Calculated properties

- SrHgO2 (space group C2/c): r2SCAN mean atomic volume 18.9 Å³/atom [lab value: SrHgO2 (P3221): volume = 20.14 Å³/atom (diffraction)]
- cesium rubidium gold germanide CsRb2AuGe4 (space group Pmmn): r2SCAN+rVV10 mean atomic volume 33.1 Å³/atom
- Sr(OH)F·H2O (space group Cm): r2SCAN+rVV10 mean atomic volume 11.2 Å³/atom
- actinium cobalt germanide AcCo2Ge2 (space group I4/mmm): r2SCAN mean atomic volume 18.6 Å³/atom
- iron palladium arsenide Fe3PdAs4 (space group P21/m): r2SCAN mean atomic volume 14.9 Å³/atom
- yttrium nickel boride YNi4B (space group Imma): r2SCAN mean atomic volume 12.1 Å³/atom
- B2O2S (space group I41): PBE mean atomic volume 36.0 Å³/atom
- potassium copper arsenide KCu6As3 (space group Cm): PBEsol mean atomic volume 18.4 Å³/atom
- copper vanadium fluoride CuVF7 (space group C2/m): r2SCAN+U mean atomic volume 13.5 Å³/atom
- cesium cadmium antimonide CsCdSb (space group P4/nmm): r2SCAN+rVV10 mean atomic volume 35.9 Å³/atom
- ScCuSn (space group R3m): r2SCAN mean atomic volume 19.4 Å³/atom
- KCrTe2 (space group R-3m): r2SCAN+rVV10 mean atomic volume 29.0 Å³/atom
- Ba2GaSn3H (space group P3m1): r2SCAN mean atomic volume 29.3 Å³/atom
- chromium titanium oxide Cr2TiO6 (space group C2/c): PBE mean atomic volume 11.0 Å³/atom
- SiSe2O6 (space group P21/c): PBE mean atomic volume 13.7 Å³/atom
- NiCo2O3 (space group P-3m1): r2SCAN+U mean atomic volume 9.5 Å³/atom
- thallium calcium sulfide Tl2CaS2 (space group P-3m1): r2SCAN mean atomic volume 28.5 Å³/atom
- scandium hafnium nickel silicide ScHf3Ni2Si4 (space group Cm): r2SCAN mean atomic volume 15.6 Å³/atom
- AgAc3GeS7 (space group P63): HSE06 mean atomic volume 25.1 Å³/atom
- intermetallic PtBe (space group P213): r2SCAN mean atomic volume 11.8 Å³/atom
- intermetallic Mg2Ta2Ru3Pt (space group Pn-3m): PBE mean atomic volume 15.6 Å³/atom
- rubidium thallium iodide RbTl2I3 (space group I4/mmm): HSEsol mean atomic volume 43.7 Å³/atom
- ullmannite-type IrBiTe: PBE mean atomic volume 24.1 Å³/atom
- potassium lanthanum ruthenium oxide KLaRu2O6 (space group Imm2): r2SCAN mean atomic volume 12.1 Å³/atom